First-principles data

Within TM, Pd3CuAu2In6 [R-3] is found to have a mean density of states in a window of roughly ±0.4 eV centred on EF of 0.410 states/eV per atom.
Ti4C [Pm-3m] was studied in mBEEF, where its volume equals 15 Å3/atom.
WMoSi2 [P-6m2] was studied in PET-OMAD-S (machine-learned potential), where its volume equals 15 Å3/atom.
Within SCAN, La3SnP4 [Pm-3m] is found to have a volume of 27 Å3/atom.
La2NiPd [P4/mmm] was studied in mBEEF, where its mean density of states in a window of roughly ±0.2 eV centred on EF equals 0.797 states/eV per atom.
Within GGA-PBEsol, RbLiCl2 [Cmcm] is found to have a volume of 26 Å3/atom.
Within SevenNet-l3i5 (machine-learned potential), Lu6CoO12 [R-3] is found to have a minimum optical phonon frequency ω_min at the Γ point (imaginary modes negative) of -99.83 cm⁻¹.
Within MS1, half-Heusler lithium magnesium nitride is found to have a volume of 10 Å3/atom.
Mg3Hg2ZnS6 [P3m1] was studied in HSE, where its calculated lowest direct band-gap energy E_dir equals 1.635 eV.
PbCl2 (plumbous chloride) [P21/m] (+1% biaxial strain in the (100) plane) was studied in DSH, where its calculated lowest direct band-gap energy E_dir equals 5.712 eV. Experiment gives PbCl2 (Pnma) a band gap of 4.86 eV (probably a direct gap, at an unstated temperature, from optical spectra, on microcrystals embedded in NaCl).
BSeCl [Amm2] (+1% uniaxial strain along [010]) was studied in LDA, where its minimum optical phonon frequency ω_min at the Γ point (imaginary modes negative) equals 59.85 cm⁻¹.
Within LDA, B2CTe [I-42d] is found to have a volume of 11 Å3/atom.
Nb4Pt [Fmmm] was studied in MS-PBEl, where its mean density of states in a window of roughly ±0.2 eV centred on EF equals 1.024 states/eV per atom.
Ag2Al2SeS3 [C2] was studied in GGA-PBEsol, where its low-frequency dielectric constant equals 9.
Within GGA-PBEsol, MgGa4O7 [C2/c] (at 1.5 GPa) is found to have a volume of 12 Å3/atom.
Ba3GeN [Pm-3m] was studied in vdW-DF2, where its Poisson's ratio (Hill) equals 0.308, its vL (polycrystal) equals 3.274 km s⁻¹, its polycrystalline transverse sound velocity equals 1.725 km s⁻¹ and its Debye characteristic temperature from elastic data equals 175.4 K.